open-framework Si (Si24), P = 2 GPa
functional: spline MEAM (force field)
average volume per atom: 21 Å3/atom
measured: Si (Fd-3m) at ambient pressure: volume 20.02 Å³/atom (298 K, diffraction)

MgSnN₂ [P3m1, #156]
functional: PBE+D3(BJ)
average volume per atom: 14 Å3/atom

W₄Mo [R-3m, #166]
functional: EAM (force field)
average volume per atom: 16 Å3/atom

Mg₆S₄TeSe [P3, #143], biaxially strained by -3.6% in the (0001) plane
functional: PET-OMat-S (machine-learned potential)
average volume per atom: 24 Å3/atom

BaSrZr2O6 [P4/mmm]
functional: SevenNet-0 (machine-learned potential)
average volume per atom: 15 Å3/atom

MnAl₃N [P4/mmm, #123]
functional: GGA-PBEsol
average volume per atom: 13 Å3/atom

Co₄NiSi₁₀ [C2/m, #12]
functional: GFN1-xTB (tight binding)
average volume per atom: 14 Å3/atom

C49 TiSi₂ [Cmcm, #63]
functional: GGA-PBE
average volume per atom: 14 Å3/atom
measured: TiSi2 (Fddd): volume 14.14 Å³/atom (diffraction)

TaNb₃N₄ [Pmmm, #47]
functional: MACE-MPA-0 (machine-learned potential)
average volume per atom: 11 Å3/atom

body-centered cubic Mo
functional: GGA-PBE
average volume per atom: 16 Å3/atom
measured: volume 15.58 Å³/atom (diffraction)

Nb₄CP₃ [Pmmm, #47], P = 20 GPa
functional: PET-MAD-S 1.6 (machine-learned potential)
average volume per atom: 14 Å3/atom

Cd2SeTe [P3m1], -0.5% biaxial strain in the (11-20) plane
functional: DFT-LDA
average volume per atom: 30 Å3/atom

TiSiC₂ [P3m1, #156], biaxially strained by +2.4% in the (0001) plane
functional: GGA-PBE
average volume per atom: 12 Å3/atom

Zn2SeTe [R3m], +1.2% biaxial strain in the (0001) plane
functional: GGA-PBEsol
average volume per atom: 25 Å3/atom

Sc₁₂MnCoTe₄ [P-62m, #189], P = 8 GPa
functional: SevenNet-l3i5 (machine-learned potential)
average volume per atom: 20 Å3/atom

normal spinel Mg₂SnO₄, P = 5 GPa
functional: PET-OMAD-S+D3(BJ) (machine-learned potential)
average volume per atom: 11 Å3/atom